| Crystal | Space group | Case | experiment | Method | Remark | Result |
|---|---|---|---|---|---|---|
| hexagonal AlC2W3 | P63/mmc | - | - | PET-MAD-S 1.6 (machine-learned potential) | - | shear modulus (Hill average) 121.7 GPa; Young's modulus (Hill average) 313.0 GPa; elastic constant C11 369.5 GPa; elastic constant C12 140.0 GPa; elastic constant C13 189.0 GPa; elastic constant C33 446.9 GPa |
| YPb3 | Pm-3m | on the lattice of CaPb3 | - | PBEsol | doubtful | Drude plasma energy (mean over directions) 6.647 eV |
| grattarolaite (Fe3O7P) | R3m | biaxial ε_∥ = -2.25%, (0001) plane | unstrained Fe3O7P (R3m): volume = 11.54 Å³/atom (diffraction) | PET-OMat-S (machine-learned potential) | not the ground state | volume 12 Å³ per atom |
| orthorhombic GePd2Si | Pmc21 | - | - | PBE | - | density 8.227 g/cm³; mean distance to the nearest neighbour 2.480 Å; lattice constant a 3.548 Å; lattice constant b 6.254 Å; lattice constant c 5.705 Å; mean distance from the Pd site to its 10 nearest neighbours 2.723 Å |
| trigonal Al3InN4 | P3m1 | pressure: 15 GPa | - | PBEsol | - | electron effective mass 0.31 electron masses |
| rhombohedral Al2GaInP4 | R3m | - | - | PBE | - | volume 22 Å³ per atom |
| cubic rhenium ditelluride (ReTe2) | Pa-3 | - | - | PBEsol | - | volume 22 Å³ per atom |
| TaWCo6 | P4/mmm | -3.6% biaxial strain in the (001) plane | - | EAM (force field) | - | energy relative to the unstrained cell 11.14 meV/atom; mean in-plane stress, positive in tension -4.953 GPa |
| CdSn2ZnO4 | Imm2 | at 1.5 GPa | - | rev-vdW-DF2 | - | electron effective mass 0.78 electron masses |
| monoclinic As3Eu2Zn2 | C2/m | - | a = 16.032, b = 4.255, c = 11.871 Å (on the paper's own axes) | PBE+U | - | lattice constant a 16.17 Å; lattice constant b 4.300 Å; lattice constant c 11.98 Å; β of the conventional cell 126.5 ° |
| monoclinic Al3Cu4PtRu4 | Cm | biaxial ε_∥ = +2%, (001) plane | - | PBE | - | density of states within about 0.4 eV of the Fermi level 0.835 states/eV per atom; spin polarisation near the Fermi level -2.05 %; largest spin moment on one atom 0.232 μB; energy relative to the unstrained cell 7.225 meV/atom; mean in-plane stress, positive in tension 3.935 GPa |
| rhombohedral GeSi6Sn | R3m | - | - | PET-OMat-S (machine-learned potential) | without LO-TO splitting | highest zone-center phonon 469 cm⁻¹ |
| rhombohedral BiFe2LaO6 | R3 | - | - | RPBE | - | largest spin moment on one atom 3.731 μB |
| tetragonal AgCl6Cs2Ga | P4/mmm | pressure: 1 GPa | - | PBEsol | - | volume 26 Å³ per atom |
| trigonal GaInN2 | P3m1 | - | In0.5Ga0.5N (alloy, wurtzite, P63mc): band gap = 1.75 eV (film, 295 K, optical absorption) | GW (G0W0 from PBE) | - | calculated smallest direct gap 0.981 eV |
| orthorhombic zirconium silicate (ZrSiO4) | Fmmm | - | - | PBEsol | - | electron effective mass 0.98 electron masses |
| rhombohedral GdRh3Si7 | R-3c | - | - | PBE+U | - | volume 15 Å³ per atom |
| hexagonal CuLiS | P63/mmc | biaxial ε_∥ = +2%, (0001) plane | - | PBE | - | lattice constant a 3.956 Å; lattice constant c 6.853 Å; density 3.667 g/cm³; mean distance to the nearest neighbour 2.474 Å; shortest distance from S to its first shell of neighbours 2.284 Å; longest distance from S to its first shell of neighbours 2.284 Å |
| rhombohedral Ge4Mn6Ni | R-3m | - | - | PBE | - | lattice constant a 5.163 Å; lattice constant c 19.24 Å |
| Pb2SnTiO6 | P4mm | +2% biaxial strain in the (001) plane, other dimensions held | - | r²SCAN | - | energy relative to the unstrained cell 10.81 meV/atom; mean in-plane stress, positive in tension 6.253 GPa |
| hexagonal GaN6Sc5 | P-6m2 | +3% [0001] uniaxial strain | - | LDA | - | electron effective mass 0.51 electron masses |
| Hf2TiS5Se | - | sheet, on the lattice of Hf2ZrS5Se | - | HSE06 | - | ionization energy 6.6 eV |
| hexagonal BiTi | P63/mmc | - | - | r²SCAN | - | volume 24 Å³ per atom |
| tungsten dioxide (WO2) | - | two-dimensional crystal | - | rev-vdW-DF2 | - | electron affinity 5.5 eV |
| monoclinic Mo3O12W | Pm | - | - | LDA | - | calculated smallest direct gap 2.146 eV |
| trigonal Al6AsP5 | P3m1 | biaxial ε_∥ = -1%, (0001) plane | - | PBEsol | - | lattice constant a 3.854 Å; lattice constant c 19.18 Å; density 2.636 g/cm³; mean distance to the nearest neighbour 2.367 Å; shortest distance from Al to its first shell of neighbours 2.363 Å; longest distance from Al to its first shell of neighbours 2.449 Å |
| WC-type tantalum carbide | P-6m2 | - | - | PBEsol | - | density of states within about 0.2 eV of the Fermi level 0.806 states/eV per atom; mean Fermi velocity 3.766 10⁵ m/s |
| cadmium iodide (CdI2) | - | two-dimensional crystal, biaxial in-plane strain ε = +1% | - | HSE06@PBE | - | calculated smallest direct gap 3.619 eV |
| GeS4Sn | - | two-dimensional crystal | - | PBE+D3(BJ) | - | lowest optical phonon at the zone centre (negative if imaginary) 85.53 cm⁻¹ |
| NbTe2 | - | sheet, on the lattice of VTe2 | - | PBE | - | density of states within about 0.2 eV of the Fermi level 0.753 states/eV per atom |
| orthorhombic CoOSSr | Pmmm | - | - | PBE | doubtful | magnetic moment 0.6 μB per atom |
| Sc6InN7 | R-3m | -1.5% biaxial strain in the (0001) plane | - | PBEsol | - | lattice constant a 3.140 Å; lattice constant c 54.75 Å; density 5.142 g/cm³; mean distance to the nearest neighbour 2.225 Å; shortest distance from N to its first shell of neighbours 2.204 Å; longest distance from N to its first shell of neighbours 2.283 Å |